Within GW (G₀W₀@r²SCAN), orthorhombic KY2CuS4 in Cmcm is found to have a calculated electronic band gap of 2.37 eV. Within hybrid DFT (HSE06), monoclinic Ca6N3Se in P2_1/m is found to have a calculated electronic band gap of 1.17 eV. triclinic WTcTe4 in P1 was studied in hybrid DFT (HSE06), where its calculated electronic band gap equals 0.10 eV. Within hybrid DFT (HSE06), trigonal K3Ag2CrF9 in P-3m1 is found to have a calculated electronic band gap of 0.23 eV. Within hybrid DFT (HSE06), triclinic TlCoFe2Cl8 in P-1 is found to have a calculated electronic band gap of 0.56 eV. Cu2InGaTe2Se2 in C2 was studied in GW (G₀W₀@r²SCAN), where its calculated electronic band gap equals 0.91 eV. Within hybrid DFT (HSE06), monoclinic Na2CeBiS4 in P2/m is found to have a calculated electronic band gap of 2.58 eV. Within hybrid DFT (HSE06), trigonal MnRhTeO6 in P-31c is found to have a calculated electronic band gap of 0.35 eV. monoclinic BaLaCr2O8 in C2 was studied in hybrid DFT (HSE06), where its calculated electronic band gap equals 0.39 eV. monoclinic Pb3BiV3O12 in Cc (based on the r2SCAN crystal structure) was studied in G₀W₀@PBE, where its calculated electronic band gap equals 4.16 eV. Within hybrid DFT (HSE06), AgRhAsO6 in P-31c is found to have a calculated electronic band gap of 0.15 eV. AgV2S4 in C2/m was studied in hybrid DFT (HSE06), where its calculated electronic band gap equals 0.40 eV. Within GW (G₀W₀@HSE06), trigonal Pt2Se3S in P-3m1 is found to have a calculated electronic band gap of 0.37 eV. Within hybrid DFT (HSE06), orthorhombic ErVO3 in Pnma (remark: 4f levels left out) is found to have a calculated electronic band gap of 2.44 eV. trigonal RbPdTeO6 in P312 was studied in hybrid DFT (HSE06), where its calculated electronic band gap equals 0.50 eV. A random alloy of CdSn0.35Ge0.65As2 in I-42d was studied in hybrid DFT (HSE06), where its calculated electronic band gap equals 0.39 eV. rhombohedral CuGePS in R3m was studied in GW (G₀W₀@HSE06), where its calculated electronic band gap equals 0.87 eV. Within hybrid DFT (HSE06), monoclinic Pb2UCl8 in C2/m is found to have a calculated electronic band gap of 3.20 eV. Within r²SCAN+rVV10, triclinic AgTcO4F in P-1 is found to have a calculated electronic band gap of 0.61 eV. tetragonal La2O2Te in I4/mmm was studied in GW (G₀W₀@r²SCAN), where its calculated electronic band gap equals 3.25 eV. Within r²SCAN+U+rVV10, Mo2SbO8 in C2/m is found to have a calculated electronic band gap of 0.37 eV. AgIn3P2Se2 in P-4m2 was studied in GW (G₀W₀@r²SCAN), where its calculated electronic band gap equals 1.04 eV. trigonal CeMoF6 in P312 was studied in hybrid DFT (HSE06), where its calculated electronic band gap equals 4.50 eV. orthorhombic BaCu3InS4 in Ama2 was studied in GW (G₀W₀@r²SCAN), where its calculated electronic band gap equals 1.98 eV. Measurements on it find a band gap of 2.02 eV (UV-vis diffuse reflectance).